{"compound": "Ge3Si5", "space_group": "Cmm2", "method": "GFN1-xTB (tight binding)", "volume [Å^3/atom]": 22.8}
{"compound": "trigonal Sn3MoSe4Te4", "space_group": "P3m1, No. 156", "method": "MACE-MPA-0 (machine-learned potential)", "remark": "doubtful: it includes the strain energy of another functional's geometry", "formation enthalpy [eV per atom]": -0.09}
{"compound": "cubic LiCdP", "space_group": "F-43m, No. 216", "system": "in the unit cell of LiZnP", "method": "DFT-PBEsol", "electron effective mass [m_0]": 0.33}
{"compound": "rhombohedral CdZnAsCl", "space_group": "R3m, No. 160", "method": "PBE+D3(BJ)", "volume [Å^3/atom]": 26.9}
{"compound": "Ge2S3Se", "system": "isolated sheet", "method": "DFT-PBEsol", "remark": "doubtful", "VBM depth below vacuum [eV]": 5.79}
{"compound": "B1 InN", "method": "PBE+SOC", "remark": "doubtful", "density of states within about 0.2 eV of the Fermi energy [states/eV per atom]": 0.016}
{"compound": "monoclinic AlGaHfMoO8", "space_group": "Cm, No. 8", "system": "(010)-plane biaxial strain: +2.4%, cell clamped out of plane", "method": "vdW-DF-C09", "E_strain [meV/atom]": 16.01, "average in-plane stress (σxx + σyy)/2 (tensile > 0) [GPa]": 8.033}
{"compound": "MgSiO3 ilmenite", "system": "ε_[0001] = -1%, uniaxial", "method": "PET-OMat-S (machine-learned potential)", "remark": "without LO-TO splitting", "highest optical phonon frequency at Γ [cm-1]": 769, "experiment": "unstrained MgSiO3 (R-3): highest zone-centre phonon = 802 cm⁻¹ (powder, 293 K, Raman spectroscopy)"}
{"compound": "hexagonal-diamond Ge", "space_group": "P63/mmc, No. 194", "method": "PET-OMAD-S (machine-learned potential)", "arithmetic mean of the Voigt and Reuss shear moduli [GPa]": 41.85, "E_VRH [GPa]": 102.0, "C11 [GPa]": 119.8, "C12 [GPa]": 33.97, "C13 [GPa]": 26.68, "C33 [GPa]": 129.0, "experiment": "Ge (Fd-3m): shear modulus = 54.5 GPa (isotropic aggregate from single-crystal elastic data), Young's modulus = 131.9 GPa (298 K)"}
{"compound": "HfSiC2", "space_group": "P3m1", "system": "-1% biaxial strain in the (11-20) plane", "method": "DFT-PBE", "E_strain [meV/atom]": 2.826, "average in-plane stress (σxx + σyy)/2 (tensile > 0) [GPa]": -3.415}
{"compound": "rhombohedral LiCa3MgB3N6", "space_group": "R-3m, No. 166", "method": "DFT-PBEsol", "low-frequency dielectric constant": 15.8}
{"compound": "kalsilite (KAlSiO4)", "space_group": "P63, No. 173", "system": "(11-20)-plane biaxial strain: -3%, cell clamped out of plane", "method": "DFT-PBEsol", "E_strain [meV/atom]": 15.85, "average in-plane stress (σxx + σyy)/2 (tensile > 0) [GPa]": -5.824}